Simulation summary

sodium radium arsenide (Na2RaAs2) (#139)
functional: HSE
formation energy from the elements: -0.7 eV/atom

KCrF3 (C2/m)
functional: GGA-PBE
formation energy from the elements: -2.5 eV/atom

calcium silver nitride (CaAgN) (#70)
functional: r2SCAN+rVV10
formation energy from the elements: -0.4 eV/atom

Cu2Sb-type MnZnSb
functional: r2SCAN+rVV10
formation energy from the elements: -0.1 eV/atom

ordered Sr0.5Ca0.5O (#227)
functional: r2SCAN+rVV10
formation energy from the elements: -3.1 eV/atom

L11 CoPt (R-3m)
functional: GGA-PBE
formation energy from the elements: 0.0 eV/atom
experimental value: CoPt (P4/mmm): formation enthalpy = -25 kJ/mol (thermochemical compilation)

yttrium cobalt boride (YCo4B4) (#137)
functional: r²SCAN
formation energy from the elements: -0.4 eV/atom

Rb3CoO3(O2) (P21/m)
functional: r2SCAN+U
formation energy from the elements: -1.2 eV/atom